Ta2C (tantalum carbide) (R-3m, #166), (11-20) face, 4.6 Å thick film
functional: PBEsol
mean distance to the nearest neighbour: 2.087 Å
distance between the film's outermost nuclei: 3.024 Å
shortest distance between two atoms: 2.055 Å

ordered ZnS0.5Te0.5 (P3m1, #156)
functional: PBE
calculated band gap: 0.25 eV
measured: ZnS0.5Te0.5 (alloy): band gap 2.36 eV

ordered Ga0.25Al0.75N (Pmn2_1, #31)
functional: PBE0@PBE
calculated band gap: 5.40 eV
measured: Ga0.25Al0.75N (alloy, wurtzite, P63mc): band gap 5.25 eV (film, 300 K, deep-UV photoluminescence)

zinc-blende BP (F-43m), (110) surface, 7.9 Å film
functional: PET-OMAD-S (machine-learned potential)
surface energy: 2.24 J/m2